Calculated properties

CrIBr2 (C2), spins alternating (001) planes by r2SCAN+rVV10 -> average volume per atom 30 Å^3/atom
Bi2Se2Te (R3m, rhombohedral), +1% (0001) biaxial strain by CHGNet 0.3.0+D3(BJ) (machine-learned potential) (remark: doubtful: it relaxed to a cell whose proportions differ from the given one's by over 8%) -> E(ε) − E(0) 0.305 meV/atom, average in-plane stress (σxx + σyy)/2 (tensile > 0) 0.174 GPa
hexagonal boron nitride, -4.5% (0001) biaxial strain by DFT (LDA) -> calculated lowest direct band-gap energy E_dir 3.723 eV [observed: BN (hexagonal (layered), P63/mmc): smallest direct gap = 6.42 eV (film, 300 K, photocurrent excitation spectroscopy)]
Ta3Pd (Cmmm, orthorhombic) by EAM (force field) (remark: doubtful: it relaxed to a cell whose proportions differ from the given one's by over 8%) -> GH 53.15 GPa, Hill-averaged Young's modulus 144.9 GPa, Poisson's ratio (Voigt–Reuss–Hill average) 0.363, vL (polycrystal) 4.018 km s⁻¹, transverse elastic wave velocity in the polycrystal 1.865 km s⁻¹, Debye temperature ΘD from the average sound velocity 240.2 K
Ga2Al4P3Sb3 (P-4m2, tetragonal), -3.6% biaxial strain parallel to (001), zero out-of-plane strain by TASK -> reciprocal of the direction-averaged inverse hole effective mass 0.244 m_0
In3AlP4 (R-3m), at 6 GPa by DFT-HSE06 (remark: doubtful: the k-mesh, or the interpolation on it, may be too coarse) -> density of electronic states g(E) within roughly 0.2 eV on either side of the Fermi level 0.307 states/eV per atom
tantalum disulphide (P42/mnm, tetragonal) by DFT (LDA) -> average volume per atom 19 Å^3/atom [observed: TaS2 (Fmm2): volume = 35.06 Å³/atom (diffraction)]
Pd3Si4 (C2/m), +1% biaxial strain in the (100) plane by SOGGA11 -> density of electronic states g(E) within roughly 0.2 eV on either side of the Fermi level 0.347 states/eV per atom
Pb2Hf2ZrO8 (C2/m), at 20 GPa by DFT-HSE06 -> calculated band-gap energy 4.2 eV
Na2I3Br (C2/m) by TASK (remark: doubtful) -> electron band mass 0.75 m_0
LaMnAl6 (P4/mmm, tetragonal), spin polarization neglected by WC (remark: doubtful: it includes the strain energy of another functional's geometry) -> energy difference ΔE with respect to the ferromagnetically initialised state 205.4 meV per Mn atom
Nb4Co3Ni3Cu2 (Pm, monoclinic), -1.6% (001) biaxial strain by DFT-PBEsol -> density of electronic states g(E) within roughly 0.4 eV on either side of the Fermi level 1.182 states/eV per atom, E(ε) − E(0) 8.599 meV/atom, average in-plane stress (σxx + σyy)/2 (tensile > 0) -7.046 GPa
LiScPb2O6 (R3, rhombohedral) by SevenNet-0+D3(BJ) (machine-learned potential) -> K0 93 GPa
ilmenite-type magnesium metagermanate (R-3, rhombohedral), +0.5% axial strain in the [0001] direction by DFT-HSE06 -> electron band mass 0.35 m_0
RuPd3Ir2Si3 (Amm2, orthorhombic), cell parameters taken from RuPd3Ni2Si3 by DFT-PBEsol -> K0 340 GPa
Lu2C (R-3m) by DFT-r2SCAN -> density of electronic states g(E) within roughly 0.2 eV on either side of the Fermi level 0.573 states/eV per atom, average vF 2.270 10⁵ m/s, GH 44.42 GPa, Hill-averaged Young's modulus 112.0 GPa, C11 187.9 GPa, C12 49.90 GPa